DFT results

crystal, space group, system, functional, remark, result, measured
monoclinic NiWO₄, -, -2.4% strain applied along the [001] axis, PET-OMat-S (machine-learned potential), -, V/N 11.1 Å³ per atom, unstrained NiWO4 (P2/c): volume = 10.65 Å³/atom (diffraction)
trigonal Mo₃SSe₅, P3m1, -, PW91, doubtful: it includes the strain energy of another functional's geometry, formation energy per atom -0.48 eV/atom, -
hexagonal TiCoSi, P-62m, +1% biaxial (0001) strain at constant perpendicular cell length, SevenNet-0 (machine-learned potential), without LO-TO splitting, ω_max(Γ) 378 cm^-1, -
orthorhombic NiSi, Pmmn, +1.2% strain applied along the [010] axis, PET-OMat-S (machine-learned potential), -, lowest Γ-point phonon frequency excluding acoustic modes (imaginary reported as negative) 182.0 cm^-1, -
MgFeClBr3, -, "sheet, +4% uniaxial strain in its plane, at right angles to a shortest lattice vector, other dimensions held", DFT-PBEsol, -, work function 5.26 eV, -
rocksalt LiI, -, external pressure of 1 GPa, GW (G0W0 from PBE), -, calculated minimum direct band gap 6.198 eV, "LiI (rock salt, Fm-3m) at ambient pressure: band gap = 6.1 eV (mostly low-temperature values)"
NbWMo6, Pmmm, +1.2% uniaxial strain along [100], DFT-PBE, -, a-axis lattice constant 3.216 angstrom; lattice parameter b 6.344 angstrom; unit cell dimension c 6.345 angstrom; density 10.93 g cm⁻³; mean nearest-neighbour distance 2.752 angstrom; minimum first-shell coordination distance d_min of W 2.762 angstrom, -
monoclinic In₂Al₂As₂SbP, Pm, -1% (100) biaxial strain, DFT-PBE, -, strain energy per atom 1.465 meV per atom; ⟨σ∥⟩ (tension positive) -0.864 GPa, -
rhombohedral Bi₂Te₃, R-3m, -1.5% (0001) biaxial strain, GFN1-xTB (tight binding), -, V/N 30.0 Å³ per atom, unstrained Bi2Te3 (R-3m): volume = 33.95 Å³/atom (diffraction)
Au3Ag2, P4/mmm, on the lattice of Li3Ag2, DFT-PBEsol, -, DOS near EF (about ±0.2 eV) 0.248 states/eV per atom, -
BaSrHf2O6, P4/mmm, at 3 GPa, DFT-PBE, -, elastic modulus C33 351.9 GPa; elastic modulus C44 87.48 GPa, -
rhombohedral AgFeO₂, R-3m, +3% strain applied along the [1-100] axis, PET-OMat-S (machine-learned potential), doubtful, "strain energy per atom -8.701 meV per atom; σ (uniaxial, tension positive) -0.919 GPa", -
wurtzite CdTe, P63mc, -0.5% uniaxial strain along [1-100], SevenNet-0 (machine-learned potential), -, V/N 36.4 Å³ per atom, unstrained CdTe (F-43m): volume = 34.01 Å³/atom (diffraction)
trigonal HfMoC, P3m1, -, PET-OMAD-S (machine-learned potential), -, elastic modulus C44 52.27 GPa; ν_VRH 0.333; polycrystalline longitudinal sound velocity 5.157 km/s; vt (polycrystal) 2.579 km/s; θD from elastic constants 359.3 K, -
rhombohedral HgCdC₂O₆, R-3, -, DFT-PBE, -, V/N 12.5 Å³ per atom, -
t-ZrO₂, -, "[110] axis strained by +3%, remaining dimensions unchanged", rigid-ion Morse (force field), doubtful, "strain energy per atom 19.73 meV per atom; σ (uniaxial, tension positive) 18.70 GPa", -
rhombohedral ZrCr₄N₅, R-3m, -, AM05, -, DOS near EF (about ±0.2 eV) 0.756 states/eV per atom; spin polarization near the Fermi level 57.04 %; maximum site-projected spin moment 2.509 Bohr magnetons, -
monoclinic K₂AuF₄, C2/m, -, DFT-PBE, doubtful, "mean nearest-neighbour distance 2.350 angstrom; unit cell dimension c 6.613 angstrom; ⟨dNN⟩ (Au site, 2-fold coordination) 2.017 angstrom", -
monoclinic LiPSe₂, Cc, -, DFT-PBE, -, V/N 22.0 Å³ per atom, -
cubic CaTl₃, Pm-3m, -, DFT-r2SCAN, -, V/N 27.9 Å³ per atom, volume = 27.54 Å³/atom (diffraction)
hexagonal LaYH₆O₆, P-6, +1.2% (0001) biaxial strain, HSE06@PBE, -, calculated minimum direct band gap 5.475 eV, -
rhombohedral Pb₃CdSe₂Te₂, R3m, shear strain of +0.75% between the [11-20] and [1-100] directions, DFT-PBEsol, -, directionally averaged hole effective mass (harmonic mean) 0.274 m_e; strain energy per atom 0.104 meV per atom; tangential stress 0.153 GPa, -
hexagonal WTaTe₄, P-6m2, -, DFT-PBEsol, -, calculated energy gap 0.00 eV, -
AgCu2Sn, Pmm2, -, DFT-PBEsol, -, V/N 15.4 Å³ per atom, -